Relaxed structures from a DFT study of Ir on Hf's site in HfO2 (Pca21)

They can include metastable forms and reference structures, such as a clean host or a free molecule. Learned potentials proposed many of the starting structures, and made any amorphous part.

A periodic cell (Hf31IrO64, charge -5), relaxed in r2SCAN with forces of up to 0.25 eV/Å left:
96
Lattice="10.4923 0 0 5.2462 -10.0601 0 5.2462 0 -10.1175" pbc="T T T"
Ir 11.869 -8.682 -10.113
Hf 18.558 -6.24 -10.109
Hf 15.883 -3.879 -10.099
Hf 10.559 -3.783 -10.089
Hf 13.22 -6.359 -9.96
O 14.545 -9.929 -8.9
O 11.832 -0.235 -8.912
O 19.623 -9.938 -8.827
O 11.839 -5.289 -8.796
O 17.114 -5.238 -8.816
O 14.501 -4.88 -8.821
O 9.229 -4.824 -8.828
O 6.565 -0.273 -8.828
O 16.421 -7.915 -8.314
O 5.916 -2.876 -8.279
O 11.184 -2.896 -8.258
O 13.814 -2.251 -8.299
O 8.568 -2.19 -8.307
O 8.553 -7.177 -8.236
O 13.83 -7.159 -8.093
Hf 18.208 -8.937 -7.672
Hf 12.864 -8.89 -7.628
Hf 7.67 -3.854 -7.594
Hf 12.934 -3.904 -7.569
Hf 10.301 -1.185 -7.62
Hf 5.015 -1.127 -7.636
Hf 10.277 -6.233 -7.498
Hf 15.591 -6.207 -7.549
O 11.037 -8.072 -7.411
O 14.348 -9.891 -6.403
O 11.742 -0.224 -6.412
O 9.089 -9.862 -6.341
O 11.716 -5.252 -6.268
O 6.447 -5.216 -6.282
O 9.068 -4.838 -6.313
O 14.335 -4.828 -6.289
O 6.5 -0.284 -6.321
O 7.193 -7.899 -5.843
O 7.18 -2.886 -5.771
O 12.415 -2.88 -5.762
O 4.545 -2.181 -5.772
O 9.803 -2.18 -5.777
O 15.09 -7.169 -5.742
O 9.792 -7.065 -5.581
O 12.585 -7.984 -5.478
Hf 10.716 -8.823 -5.165
Hf 15.927 -8.912 -5.144
Hf 8.036 -1.172 -5.091
Hf 13.306 -1.164 -5.072
Hf 8.009 -6.225 -5.003
Hf 13.354 -6.207 -4.959
Hf 5.418 -3.856 -5.002
Hf 10.666 -3.872 -5.022
O 9.309 -9.893 -3.884
O 14.519 -9.871 -3.889
O 11.885 -0.172 -3.916
O 11.926 -5.217 -3.755
O 9.3 -4.844 -3.762
O 6.659 -0.19 -3.82
O 6.722 -5.185 -3.743
O 14.571 -4.854 -3.747
O 16.39 -7.918 -3.422
O 8.598 -7.255 -3.301
O 5.946 -2.816 -3.266
O 3.312 -2.182 -3.271
O 8.549 -2.205 -3.303
O 11.166 -7.903 -3.196
O 11.173 -2.873 -3.248
O 13.836 -7.174 -3.145
Hf 12.942 -8.889 -2.566
Hf 5.071 -1.118 -2.587
Hf 7.603 -8.89 -2.489
Hf 10.251 -6.238 -2.504
Hf 12.924 -3.842 -2.474
Hf 10.274 -1.151 -2.548
Hf 7.672 -3.836 -2.442
Hf 5.152 -6.331 -2.332
O 1.38 -0.546 -1.513
O 14.206 -10.018 -1.432
O 9.171 -9.83 -1.366
O 6.957 -7.247 -1.375
O 6.284 -4.943 -1.266
O 6.435 -0.19 -1.304
O 11.635 -5.251 -1.245
O 9.002 -4.89 -1.235
O 3.743 -4.79 -1.224
O 4.493 -2.13 -0.758
O 12.384 -7.923 -0.7
O 9.73 -7.229 -0.667
O 7.127 -2.786 -0.666
O 9.757 -2.231 -0.749
O 4.469 -7.101 -0.65
O 1.899 -2.929 -0.634
Hf 2.745 -1.056 -0.052
Hf 10.641 -8.93 -0.046
Hf 8.071 -1.114 -0.022

A periodic cell (Hf31IrO64, charge -4, net moment 1 μB), relaxed in HSE06 with forces of up to 0.10 eV/Å left:
96
Lattice="10.4923 0 0 5.2462 -10.0601 0 5.2462 0 -10.1175" pbc="T T T"
Hf 15.861 -8.889 -10.107
Hf 13.18 -6.239 -10.107
Hf 15.918 -3.91 -10.11
Hf 13.277 -1.156 -10.092
Hf 18.752 -6.333 -10.013
Ir 10.52 -7.747 -9.752
O 14.48 -9.878 -8.856
O 17.16 -5.272 -8.891
O 14.531 -4.87 -8.861
O 11.812 -0.232 -8.859
O 19.609 -9.901 -8.792
O 11.94 -5.105 -8.843
O 9.245 -4.754 -8.823
O 6.685 -0.288 -8.76
O 16.385 -7.951 -8.254
O 13.755 -7.222 -8.321
O 5.937 -2.89 -8.282
O 11.207 -2.837 -8.298
O 8.581 -2.18 -8.273
O 13.857 -2.208 -8.316
O 8.434 -7.098 -8.011
O 11.161 -7.979 -7.852
Hf 12.922 -8.949 -7.573
Hf 18.179 -8.944 -7.591
Hf 10.308 -6.176 -7.563
Hf 15.582 -6.212 -7.63
Hf 7.682 -3.867 -7.61
Hf 12.972 -3.827 -7.579
Hf 10.293 -1.184 -7.599
Hf 5.083 -1.086 -7.648
O 6.458 -5.223 -6.351
O 14.364 -4.816 -6.353
O 14.338 -9.882 -6.317
O 9.116 -9.84 -6.283
O 11.723 -5.196 -6.331
O 9.088 -4.813 -6.298
O 6.469 -0.227 -6.251
O 11.729 -0.21 -6.35
O 15.058 -7.186 -5.842
O 7.192 -2.859 -5.767
O 12.432 -2.854 -5.755
O 4.552 -2.16 -5.796
O 9.82 -2.158 -5.76
O 7.193 -7.928 -5.749
O 12.479 -7.934 -5.691
O 9.859 -7.134 -5.636
Hf 15.921 -8.886 -5.087
Hf 8.065 -6.24 -5.063
Hf 13.29 -6.183 -5.125
Hf 5.447 -3.826 -5.089
Hf 10.728 -8.866 -5.009
Hf 10.672 -3.846 -5.028
Hf 8.057 -1.159 -5.005
Hf 13.326 -1.169 -5.037
O 11.915 -0.168 -3.855
O 9.328 -9.891 -3.777
O 14.593 -9.862 -3.794
O 6.696 -5.182 -3.837
O 11.93 -5.205 -3.82
O 9.299 -4.843 -3.776
O 14.543 -4.806 -3.821
O 6.731 -0.149 -3.731
O 13.814 -7.178 -3.451
O 5.987 -7.84 -3.369
O 8.585 -7.223 -3.259
O 5.96 -2.826 -3.275
O 8.606 -2.22 -3.288
O 11.231 -7.888 -3.152
O 11.214 -2.862 -3.226
O 3.335 -2.172 -3.234
Hf 5.061 -6.201 -2.614
Hf 7.645 -8.915 -2.515
Hf 10.299 -6.216 -2.509
Hf 7.706 -3.856 -2.53
Hf 12.938 -3.868 -2.493
Hf 5.111 -1.145 -2.497
Hf 13.073 -8.761 -2.392
Hf 10.336 -1.145 -2.449
O 1.373 -0.37 -1.371
O 8.93 -0.052 -1.37
O 9.098 -9.833 -1.255
O 14.699 -7.49 -1.307
O 6.414 -5.183 -1.316
O 11.661 -5.195 -1.324
O 3.865 -4.888 -1.251
O 9.021 -4.866 -1.259
O 6.41 -0.148 -1.231
O 7.159 -7.825 -0.88
O 9.772 -7.176 -0.686
O 1.959 -2.93 -0.656
O 7.135 -2.843 -0.745
O 4.53 -2.167 -0.717
O 9.799 -2.238 -0.699
O 12.375 -7.901 -0.568
Hf 5.405 -3.861 0
Hf 2.728 -1.136 -0.011

A periodic cell (Hf31IrO64, charge -5), relaxed in HSE06 with forces of up to 0.22 eV/Å left:
96
Lattice="10.4923 0 0 5.2462 -10.0601 0 5.2462 0 -10.1175" pbc="T T T"
Hf 15.889 -3.884 -10.09
Hf 10.621 -3.784 -10.077
Hf 13.304 -1.121 -10.109
Hf 13.178 -6.306 -9.932
Ir 11.353 -7.925 -9.587
O 14.476 -9.886 -8.897
O 9.292 -4.865 -8.856
O 11.823 -0.203 -8.897
O 19.63 -9.934 -8.826
O 17.148 -5.24 -8.843
O 11.941 -5.041 -8.814
O 14.539 -4.868 -8.819
O 6.688 -0.475 -8.72
O 16.424 -7.923 -8.295
O 8.528 -7.159 -8.259
O 11.228 -2.811 -8.261
O 8.629 -2.25 -8.34
O 13.855 -2.221 -8.319
O 5.917 -2.941 -8.241
O 13.854 -7.14 -8.078
Hf 18.233 -8.928 -7.656
Hf 12.836 -8.901 -7.634
O 10.886 -8.262 -7.628
Hf 10.375 -6.285 -7.613
Hf 15.611 -6.206 -7.565
Hf 7.704 -3.869 -7.593
Hf 10.288 -1.163 -7.625
Hf 5.083 -1.117 -7.637
Hf 12.989 -3.838 -7.547
O 14.36 -9.892 -6.373
O 11.76 -0.239 -6.396
O 9.101 -9.879 -6.309
O 11.745 -5.26 -6.311
O 6.495 -5.236 -6.291
O 9.113 -4.832 -6.329
O 14.382 -4.816 -6.287
O 6.497 -0.27 -6.242
O 7.217 -7.917 -5.826
O 15.101 -7.175 -5.753
O 7.205 -2.885 -5.766
O 4.554 -2.192 -5.767
O 9.817 -2.179 -5.781
O 9.827 -7.117 -5.668
O 12.43 -2.89 -5.728
O 12.505 -7.937 -5.644
Hf 15.925 -8.923 -5.161
Hf 10.705 -8.857 -5.111
Hf 8.062 -6.221 -5.058
Hf 13.322 -1.184 -5.072
Hf 13.348 -6.21 -5.033
Hf 5.449 -3.865 -5.023
Hf 10.672 -3.883 -5.047
Hf 8.064 -1.17 -5.049
O 14.564 -9.88 -3.854
O 11.896 -0.2 -3.891
O 9.306 -9.889 -3.832
O 6.739 -5.187 -3.767
O 11.939 -5.213 -3.784
O 9.317 -4.862 -3.781
O 14.591 -4.866 -3.751
O 6.692 -0.164 -3.766
O 5.935 -7.9 -3.461
O 8.6 -7.24 -3.302
O 13.831 -7.201 -3.273
O 5.953 -2.807 -3.266
O 8.584 -2.209 -3.28
O 11.172 -7.887 -3.218
O 11.185 -2.867 -3.226
O 3.319 -2.171 -3.242
Hf 7.617 -8.905 -2.591
Hf 12.957 -8.852 -2.503
Hf 10.266 -6.226 -2.488
Hf 12.948 -3.864 -2.504
Hf 7.696 -3.844 -2.466
Hf 5.078 -1.136 -2.537
Hf 10.32 -1.138 -2.48
Hf 5.163 -6.337 -2.411
O 14.169 -10.049 -1.414
O 1.342 -0.289 -1.385
O 9.06 -9.776 -1.298
O 6.952 -7.493 -1.268
O 11.684 -5.245 -1.256
O 6.343 -5.041 -1.253
O 9.059 -4.829 -1.252
O 6.382 -0.15 -1.27
O 3.797 -4.783 -1.226
O 4.334 -7.254 -0.868
O 12.331 -7.886 -0.703
O 9.702 -7.2 -0.662
O 1.91 -2.896 -0.677
O 7.133 -2.783 -0.723
O 9.8 -2.196 -0.7
O 4.511 -2.106 -0.737
Hf 10.612 -8.893 -0.013
Hf 13.333 -6.227 -0.005
Hf 2.709 -1.105 -0.042

A periodic cell (Hf31IrO64, charge -4, net moment 1 μB), relaxed in DD-RSH-CAM with forces of up to 0.21 eV/Å left:
96
Lattice="10.4923 0 0 5.2462 -10.0601 0 5.2462 0 -10.1175" pbc="T T T"
Hf 15.859 -8.887 -10.1
Hf 13.192 -6.233 -10.106
Hf 10.649 -3.858 -10.111
Hf 15.917 -3.902 -10.101
Hf 13.273 -1.158 -10.084
Hf 18.741 -6.333 -10.009
Ir 10.511 -7.737 -9.757
O 14.485 -9.886 -8.852
O 17.167 -5.26 -8.889
O 14.544 -4.881 -8.859
O 11.814 -0.224 -8.856
O 19.602 -9.922 -8.775
O 11.948 -5.102 -8.847
O 9.251 -4.765 -8.818
O 6.696 -0.291 -8.744
O 16.393 -7.943 -8.264
O 13.765 -7.229 -8.336
O 5.947 -2.884 -8.29
O 11.214 -2.831 -8.308
O 8.591 -2.191 -8.284
O 13.865 -2.225 -8.326
O 8.439 -7.111 -8.027
O 11.174 -7.969 -7.865
Hf 12.922 -8.944 -7.566
Hf 18.178 -8.945 -7.582
Hf 10.306 -6.186 -7.558
Hf 15.585 -6.216 -7.622
Hf 7.686 -3.864 -7.603
Hf 12.972 -3.829 -7.574
Hf 10.294 -1.187 -7.594
Hf 5.083 -1.092 -7.638
O 14.353 -4.828 -6.35
O 9.106 -9.853 -6.277
O 14.33 -9.893 -6.313
O 6.45 -5.212 -6.349
O 11.712 -5.19 -6.331
O 9.08 -4.829 -6.296
O 11.717 -0.199 -6.347
O 6.461 -0.214 -6.246
O 15.05 -7.196 -5.852
O 7.183 -7.918 -5.758
O 7.183 -2.852 -5.775
O 12.423 -2.846 -5.766
O 4.543 -2.172 -5.803
O 9.811 -2.169 -5.771
O 12.47 -7.926 -5.697
O 9.848 -7.145 -5.648
Hf 15.919 -8.884 -5.078
Hf 8.063 -6.244 -5.054
Hf 13.289 -6.187 -5.116
Hf 5.445 -3.825 -5.081
Hf 10.728 -8.864 -5.001
Hf 10.67 -3.843 -5.023
Hf 8.054 -1.161 -4.998
Hf 13.325 -1.172 -5.029
O 11.928 -0.151 -3.854
O 9.339 -9.903 -3.773
O 14.604 -9.876 -3.793
O 6.704 -5.173 -3.833
O 11.941 -5.191 -3.821
O 9.307 -4.853 -3.774
O 14.554 -4.821 -3.815
O 6.739 -0.139 -3.73
O 13.826 -7.19 -3.46
O 5.993 -7.832 -3.373
O 8.598 -7.23 -3.269
O 5.969 -2.817 -3.284
O 8.614 -2.229 -3.297
O 11.24 -7.875 -3.162
O 11.223 -2.851 -3.237
O 3.344 -2.18 -3.243
Hf 5.062 -6.207 -2.6
Hf 7.653 -8.909 -2.505
Hf 10.301 -6.217 -2.504
Hf 7.706 -3.852 -2.525
Hf 12.94 -3.862 -2.488
Hf 5.114 -1.147 -2.489
Hf 13.073 -8.758 -2.387
Hf 10.338 -1.15 -2.442
O 1.376 -0.365 -1.373
O 8.916 -0.063 -1.376
O 14.682 -7.484 -1.304
O 6.407 -5.17 -1.314
O 11.648 -5.176 -1.328
O 9.015 -4.872 -1.26
O 9.094 -9.841 -1.249
O 3.854 -4.895 -1.244
O 6.402 -0.137 -1.228
O 7.167 -7.797 -0.897
O 7.126 -2.834 -0.754
O 9.772 -7.18 -0.697
O 1.95 -2.921 -0.665
O 4.523 -2.175 -0.726
O 9.791 -2.244 -0.708
O 12.366 -7.892 -0.579
Hf 2.726 -1.137 -0.004

A periodic cell (Hf31IrO64, charge -5), relaxed in DD-RSH-CAM:
96
Lattice="10.4923 0 0 5.2462 -10.0601 0 5.2462 0 -10.1175" pbc="T T T"
Hf 15.887 -3.884 -10.082
Hf 10.619 -3.783 -10.072
Hf 13.301 -1.128 -10.099
Hf 13.187 -6.302 -9.932
Ir 11.352 -7.927 -9.591
O 14.482 -9.898 -8.895
O 9.3 -4.876 -8.856
O 11.828 -0.194 -8.894
O 19.626 -9.953 -8.81
O 17.155 -5.23 -8.839
O 11.952 -5.033 -8.817
O 14.551 -4.879 -8.817
O 6.698 -0.474 -8.703
O 8.64 -2.262 -8.352
O 16.435 -7.915 -8.306
O 8.536 -7.17 -8.269
O 5.928 -2.934 -8.252
O 11.236 -2.801 -8.275
O 13.868 -2.237 -8.33
O 13.864 -7.148 -8.09
Hf 12.841 -8.9 -7.625
Hf 18.234 -8.929 -7.647
O 10.899 -8.252 -7.63
Hf 10.37 -6.286 -7.6
Hf 15.613 -6.212 -7.559
Hf 7.708 -3.866 -7.586
Hf 10.289 -1.165 -7.617
Hf 5.088 -1.122 -7.626
Hf 12.992 -3.837 -7.543
O 14.353 -9.903 -6.368
O 11.752 -0.226 -6.393
O 9.098 -9.885 -6.303
O 6.487 -5.225 -6.29
O 11.735 -5.246 -6.31
O 9.104 -4.841 -6.325
O 14.375 -4.827 -6.286
O 6.487 -0.258 -6.231
O 7.208 -7.907 -5.835
O 15.093 -7.182 -5.763
O 7.196 -2.873 -5.778
O 4.545 -2.199 -5.776
O 9.808 -2.188 -5.791
O 12.493 -7.926 -5.65
O 9.815 -7.127 -5.675
O 12.422 -2.878 -5.741
Hf 15.921 -8.919 -5.153
Hf 10.705 -8.854 -5.098
Hf 8.059 -6.222 -5.051
Hf 13.323 -1.184 -5.064
Hf 13.348 -6.213 -5.027
Hf 5.446 -3.863 -5.018
Hf 10.673 -3.879 -5.04
Hf 8.061 -1.168 -5.041
O 14.579 -9.896 -3.852
O 11.911 -0.179 -3.889
O 9.318 -9.902 -3.827
O 6.751 -5.169 -3.772
O 11.952 -5.199 -3.784
O 9.331 -4.875 -3.782
O 14.6 -4.874 -3.751
O 6.703 -0.152 -3.758
O 5.946 -7.89 -3.466
O 8.606 -7.246 -3.309
O 13.839 -7.214 -3.287
O 5.961 -2.796 -3.278
O 3.327 -2.181 -3.251
O 8.592 -2.22 -3.291
O 11.18 -7.876 -3.224
O 11.195 -2.856 -3.237
Hf 7.62 -8.898 -2.576
Hf 12.957 -8.846 -2.492
Hf 10.266 -6.228 -2.481
Hf 12.949 -3.86 -2.497
Hf 7.696 -3.84 -2.461
Hf 5.081 -1.137 -2.527
Hf 10.32 -1.144 -2.473
Hf 5.162 -6.338 -2.407
O 1.344 -0.294 -1.389
O 8.908 -0.009 -1.416
O 9.054 -9.787 -1.292
O 6.947 -7.478 -1.277
O 11.671 -5.233 -1.256
O 6.331 -5.029 -1.26
O 9.05 -4.837 -1.254
O 6.372 -0.139 -1.266
O 3.786 -4.791 -1.224
O 4.31 -7.25 -0.888
O 12.317 -7.877 -0.711
O 9.693 -7.211 -0.673
O 1.9 -2.89 -0.684
O 7.123 -2.775 -0.733
O 9.792 -2.207 -0.709
O 4.501 -2.118 -0.746
Hf 10.608 -8.892 -0.005
Hf 13.325 -6.228 0.001
Hf 2.706 -1.109 -0.034
